{"formula": "orthorhombic TiWHf₂O₈", "sg": "Cmm2", "case": "-2.4% strain applied along the [001] axis", "xc": "GGA-PBEsol", "magnetization M [μB/atom]": 0.16}
{"formula": "monoclinic PbSn₃Ge₄Si₄", "sg": "Cm", "case": "uniaxially strained by +1% along [010], zero transverse strain", "xc": "GGA-PBEsol", "calculated bandgap energy [eV]": 0.00}
{"formula": "cubic iron(II,III) oxide", "xc": "GGA-PBE", "magnetization M [μB/atom]": 0.57, "observed": "saturation moment per atom = 0.586 μB (magnetite, 0 K)"}
{"formula": "B20 CoSi", "sg": "P213", "xc": "PET-OMat-S (machine-learned potential)", "remark": "without LO-TO splitting", "highest Γ-point phonon frequency [cm^-1]": 427, "observed": "highest zone-centre phonon = 420 cm⁻¹ (single crystal, infrared reflectivity)"}
{"formula": "rhombohedral NbZrN₂", "sg": "R3̄m", "xc": "optB86b-vdW", "remark": "doubtful: it includes the strain energy of another functional's geometry", "configurational energy (P3m1 ordering taken as zero) [meV/atom]": -10.61}
{"formula": "monoclinic Si₁₁C", "sg": "Pm", "case": "(001)-plane biaxial strain: -1%", "xc": "MACE-MPA-0 (machine-learned potential)", "volume per atom [Å^3/atom]": 18.4}
{"formula": "Si7C6Ge", "sg": "R3m", "case": "at 2 GPa", "xc": "rev-vdW-DF2", "DOS within ~0.4 eV of EF [states/eV per atom]": 0.128}
{"formula": "orthorhombic Al₄CuRh", "sg": "Cmmm", "xc": "PET-OMat-S (machine-learned potential)", "wavenumber of the lowest-lying optical phonon at the Brillouin zone centre (negative if imaginary) [cm^-1]": -138.0}
{"formula": "B2 MgAg", "sg": "Pm-3m", "case": "-0.75% biaxial strain in the (111) plane", "xc": "SevenNet-0 (machine-learned potential)", "remark": "without LO-TO splitting", "highest Γ-point phonon frequency [cm^-1]": 180}
{"formula": "orthorhombic GaScO₃", "sg": "Pnma", "case": "+1.5% strain applied along the [001] axis", "xc": "GGA-PBE", "calculated bandgap energy [eV]": 3.99}
{"formula": "Sn", "sg": "P63/mmc", "xc": "GFN1-xTB (tight binding)", "wavenumber of the lowest-lying optical phonon at the Brillouin zone centre (negative if imaginary) [cm^-1]": 24.41}
{"formula": "Zr2Ti2NbN5", "sg": "C2/m", "case": "-1% biaxial strain in the (001) plane", "xc": "DFT-LDA", "calculated bandgap energy [eV]": 0.00}
{"formula": "KBaTi2O6", "sg": "P4/mmm", "xc": "SevenNet-0 (machine-learned potential)", "wavenumber of the lowest-lying optical phonon at the Brillouin zone centre (negative if imaginary) [cm^-1]": -214.3}
{"formula": "orthorhombic TiHf₃N₄", "sg": "Imm2", "xc": "GGA-PBE", "DOS within ~0.2 eV of EF [states/eV per atom]": 0.275}
{"formula": "rhombohedral Zn₅Hg₂S₆Se", "sg": "R3m", "case": "-2.25% biaxial (0001) strain at constant perpendicular cell length", "xc": "WC", "remark": "doubtful: the gap is so narrow that the bands may be crossed or inverted", "calculated Eg^dir [eV]": 0.112}
{"formula": "MgOsP2", "sg": "R3m", "xc": "GGA-PBE", "volumetric mass density [g cm⁻³]": 5.478, "mean nearest-neighbor separation [Å]": 2.323, "cell parameter a [Å]": 3.845, "length of lattice vector c [Å]": 19.64, "average nearest-neighbor distance at the 4-coordinate Os site [Å]": 2.266}
{"formula": "tetragonal CrNaN₂", "sg": "I4̄2d", "case": "(001)-plane biaxial strain: -1.6%", "xc": "AM05", "magnetization M [μB/atom]": 0.16}
{"formula": "orthorhombic W₂CdMgO₆", "sg": "Pmn2₁", "case": "(010)-plane biaxial strain: -2.4%", "xc": "PET-OMAD-S (machine-learned potential)", "volume per atom [Å^3/atom]": 10.6}
{"formula": "monoclinic WTiNb₂O₈", "sg": "Cm", "case": "-0.75% strain applied along the [001] axis", "xc": "GGA-PBE", "DOS within ~0.4 eV of EF [states/eV per atom]": 0.331}
{"formula": "hexagonal InTe (indium monotelluride)", "sg": "P6̄m2", "xc": "PET-OMat-S+D3(BJ) (machine-learned potential)", "B0 [GPa]": 25, "observed": "InTe (I4/mcm): bulk modulus = 28.7 GPa (high-pressure diffraction)"}
{"formula": "monoclinic BiSbBr", "sg": "Cm", "xc": "PBE+D3(BJ)", "formation energy per atom [eV per atom]": -0.33}
{"formula": "trigonal GaInSb₂", "sg": "P3m1", "case": "-3.6% strain applied along the [112̄0] axis", "xc": "DFT-LDA", "total energy per atom referenced to zero strain [meV/atom]": 9.257, "axial stress under uniaxial loading (tensile positive) [GPa]": -2.778}
{"formula": "trigonal SiSn", "sg": "P3̄m1", "xc": "PW91", "DOS within ~0.2 eV of EF [states/eV per atom]": 0.301}
{"formula": "Sr2Pb2As3Cl3", "sg": "Cm", "xc": "optB88-vdW", "remark": "doubtful: it includes the strain energy of another functional's geometry", "formation energy per atom [eV per atom]": -1.21}
{"formula": "monoclinic AlGa₆P₂As₅", "sg": "Cm", "xc": "GFN1-xTB (tight binding)", "wavenumber of the lowest-lying optical phonon at the Brillouin zone centre (negative if imaginary) [cm^-1]": 54.00}
{"formula": "AgCuO", "sg": "Cmme", "case": "at 5 GPa", "xc": "GGA-PBEsol", "cell parameter a [Å]": 5.985, "b lattice parameter [Å]": 8.173, "length of lattice vector c [Å]": 3.198, "volumetric mass density [g cm⁻³]": 7.956, "mean nearest-neighbor separation [Å]": 1.917, "d_min(O–first shell) [Å]": 1.815}
{"formula": "MgBrI", "sg": "P3m1", "xc": "PBE+D3(BJ)", "remark": "without LO-TO splitting", "highest Γ-point phonon frequency [cm^-1]": 279}
{"formula": "cubic Na (sodium)", "sg": "Im3̄m", "xc": "r2SCAN+D3(BJ)", "C44 [GPa]": 6.61, "Poisson's ratio (Voigt–Reuss–Hill average)": 0.335, "observed": "C44 = 4.19 GPa (cubic, single crystal, 299 K), Poisson's ratio = 0.32 (polycrystal)"}
{"formula": "monoclinic B₃P₂As", "sg": "Cm", "xc": "r2SCAN meta-GGA", "volume per atom [Å^3/atom]": 12.3}
{"formula": "A15 SnMo₃", "xc": "GGA-PBEsol", "DOS within ~0.2 eV of EF [states/eV per atom]": 0.550}
{"formula": "MgGeI₄", "case": "2D sheet, fixed CdGeI₄ cell", "xc": "GGA-PBEsol", "remark": "without LO-TO splitting", "highest Γ-point phonon frequency [cm^-1]": 243}
{"formula": "rhombohedral Nb₂LiKO₆", "sg": "R3", "xc": "MACE-MPA-0 (machine-learned potential)", "volume per atom [Å^3/atom]": 15.1}